Calculated properties

vacancy-ordered double perovskite SnRb2Cl6 (space group Fm-3m) was studied in G₀W₀@r2SCAN, before the exciton, where its calculated QP gap Eg (G₀W₀, no e–h interaction) equals 5.52 eV.
Within HSE06, tetragonal Cu2LuBS4 (space group I-42m) is found to have a calculated energy gap of 0.89 eV.
CaAl2O(BO3)2 (space group P-6) was studied in r2SCAN, where its total magnetic moment per atom equals 0.00 Bohr magnetons per atom.
orthorhombic FeKF4 (space group Cmcm) was studied in r2SCAN+rVV10, where its cell volume per atom equals 14.9 Å3/atom. When FeKF4 (Pmn21) is measured, the volume is 15.11 Å³/atom (diffraction).